Computed values

Q: What does PET-OMat-S (machine-learned potential) give for cadmium gallium oxide spinel?
A: The volume is 12.0 Å³ per atom.

Task: estimate the r²SCAN result for ordered Ga0.75Al0.25N (No. 215) (under biaxial strain of +2.4% in the (001) plane).
Answer: volume 11.4 Å³ per atom

Q: What does BEEF-vdW give for SrMo2Ge2C (P4/mmm)?
A: The volume is 17.6 Å³ per atom.

Task: estimate the GGA-PBEsol result for RbLuTe2 (P63/mmc).
Answer: volume 34.8 Å³ per atom

Task: estimate the SG4 result for stannite-type Cu2HgSnSe4.
Answer: volume 24.1 Å³ per atom
Measurements on it find a volume of 24.25 Å³/atom (diffraction).

Task: estimate the PET-OMAD-S+D3(BJ) (machine-learned potential) result for carbon diselenide (CSe2) (No. 64) (P = 1.5 GPa) (remark: doubtful: it relaxed to a cell whose proportions differ from the given one's by over 8%).
Answer: volume 22.0 Å³ per atom

Q: What does r²SCAN give for cadmium orthosilicate (Cd2SiO4) (No. 55)?
A: The volume is 10.8 Å³ per atom.

Q: What does r²SCAN give for intermetallic Zr3Ga (No. 59)?
A: The volume is 20.9 Å³ per atom.